* TiPdSi2 (space group Pmn21): DFT-r2SCAN D(E) averaged from about 0.4 eV below to about 0.4 eV above EF 0.407 states/eV per atom
* rhombohedral bismuth telluride (space group R-3m), two-dimensional structure, 1L: r2SCAN+D3(BJ) enthalpy of formation -0.20 eV atom⁻¹
* CMo2N3Nb2 (space group P3m1), C_N^0 center (site 2 of 3), 32-site supercell, all Δμ = 0 relative to the elemental phases: MACE-MPA-0 (machine-learned potential) defect formation energy 0.50 eV
* Al2SSe (space group P-6m2): rev-vdW-DF2 unit-cell edge length a 3.666 Å, c-axis length 16.11 Å
* beta-V2O5 (space group P21/m): PBE+D3(BJ) (remark: doubtful) effective mass of electrons 1.05 mₑ
* AlInMgO4(11-20) surface (space group R3m), 6.6-Å-thick slab: DFT-PBE conduction band minimum below the vacuum level 3.82 eV
* Ge3SiTi2(100) surface (space group C2), 6.4-Å-thick slab: DFT-r2SCAN vacuum work function 4.30 eV
* S8SnTi3, two-dimensional structure: DFT-r2SCAN ionization energy 6.48 eV
* monoclinic zirconium dioxide(010) surface, 5.2-Å-thick slab: PET-MAD-S 1.6 (machine-learned potential) γ_surf 2.53 J m-2 [observed: ZrO2 (monoclinic, P21/c): mean surface energy = 1.9 J/m² (surface enthalpy, derived from calorimetric data)]
* KNi2Se2 (space group I4/mmm): DFT-PBEsol cell volume per atom 19.2 A^3/atom [observed: volume = 20.49 Å³/atom (diffraction)]
* CsMn2P2(101) surface (space group I4/mmm), 3.7-Å-thick slab: SevenNet-0 (machine-learned potential) γ_surf 0.78 J m-2
* hafnium silicon selenide (space group P4/nmm), V_Se^0 center, 24-site supercell, all Δμ = 0 relative to the elemental phases: DFT-PBEsol (remark: doubtful: it includes the strain energy of another functional's geometry) defect formation energy 3.99 eV
* WMoS2Se2 (space group Pm): MACE-MPA-0+D3(BJ) (machine-learned potential) bulk modulus 69 GPa
* AlN4ScY2 (space group P2/m), Al_Y^0 center (site 1 of 2), 32-site supercell, all Δμ = 0 relative to the elemental phases: RPBE (remark: doubtful: it includes the strain energy of another functional's geometry) defect formation energy 1.50 eV
* Pb2STe (space group P4/mmm): HSEsol (remark: doubtful: it includes the strain energy of another functional's geometry) energy of mixing ΔE_mix (reference states: PbS and PbTe, both in space group Fm-3m) 95.51 meV atom⁻¹
* Hf2Se5TeZr (space group Cm), two-dimensional structure, 1L: DFT (LDA) (remark: doubtful: it includes the strain energy of another functional's geometry) enthalpy of formation -1.21 eV atom⁻¹